When Sc3GaAl2N6 (Amm2) (-1.2% biaxial strain in the (100) plane) is calculated with r2SCAN, the lattice constant a is 4.475 Å, the lattice constant b is 3.423 Å, the lattice constant c is 18.32 Å, the density is 4.054 g/cm³, the mean distance to the nearest neighbour is 1.953 Å and the shortest distance from Sc to its first shell of neighbours is 2.026 Å.
When Zr3Si3N8 (P-6) (at the lattice parameters of Ge3Si3N8) is calculated with HSE06@PBE, the calculated band gap is 2.11 eV.
When α-GaLiO2 is calculated with PBEsol, the lattice constant a is 2.916 Å, the lattice constant c is 14.43 Å, the density is 5.094 g/cm³ and the mean distance to the nearest neighbour is 2.038 Å. When GaLiO2 (R-3m) is measured, a = 2.911, c = 14.466 Å (powder). When GaLiO2 (orthorhombic, class 2mm, Pna21) is measured, the density is 4.19 g/cm³.
We ran PBE+D3 on Ge2N2O (Imm2) (+1.5% uniaxial strain along [010]) and found that its volume is 14.1 Å³/atom. Experiment gives unstrained Ge2N2O (Cmc21) a volume of 13.68 Å³/atom (diffraction).
We ran PET-OMat-S (machine-learned potential) on In2Au (P-3m1) (remark: doubtful: it relaxed to a cell whose proportions differ from the given one's by over 8%) and found that its elastic constant C44 is 9.57 GPa, its Poisson's ratio (Hill average) is 0.416, its longitudinal speed of sound in a polycrystal is 2.269 km/s, its transverse speed of sound in a polycrystal is 0.859 km/s and its elastic Debye temperature is 99.00 K. Experimentally, In2Au (Fm-3m) has a Debye temperature of 187 K.
We ran r2SCAN on hcp Re and found that its volume is 14.7 Å³/atom. Experiment gives Re (P63/mmc) a volume of 14.71 Å³/atom (diffraction).
When a sheet of Ge2PBr (+1.2% uniaxial strain along a shortest lattice vector) is calculated with PBE, the electron affinity is 4.48 eV.
When ZnSiN2 (R3m) is calculated with PBEsol, the volume is 10.4 Å³/atom.
When Sr2SnTiO6 (P4/mmm) is calculated with revTPSS (remark: doubtful: it includes the strain energy of another functional's geometry), the formation energy is -2.72 eV/atom.
When Ru6MgAs2P2 (Amm2) is calculated with LDA, the density of states within about 0.4 eV of the Fermi level is 0.634 states/eV per atom.
When ScPdSn (F-43m) is calculated with LDA, the elastic constant C44 is 33.63 GPa, the Poisson's ratio (Hill average) is 0.356, the longitudinal speed of sound in a polycrystal is 4.702 km/s, the transverse speed of sound in a polycrystal is 2.222 km/s and the elastic Debye temperature is 272.2 K.
When a 2D sheet of Pt2TiSe3S3 is calculated with HSEsol (remark: doubtful: the step to a band edge, which was taken from another method's bands, may not hold here), the calculated band gap is 0.44 eV.
We ran HSE06@PBE on ZrSi2O6 (C222) and found that its calculated smallest direct gap is 6.960 eV.
We ran PBE on InNiZr2Zn (Cmmm) and found that its density is 7.626 g/cm³, its mean distance to the nearest neighbour is 2.632 Å, its lattice constant a is 10.24 Å, its lattice constant b is 10.37 Å, its lattice constant c is 3.456 Å and its mean distance from the Zn site to its 9 nearest neighbours is 2.835 Å.
We ran PBE on B1 CrC and found that its volume is 8.4 Å³/atom.
We ran LDA on AlGaY2N4 (Imma) (ordered Imma structure with 46% unlike-atom pairs) and found that its volume is 11.3 Å³/atom.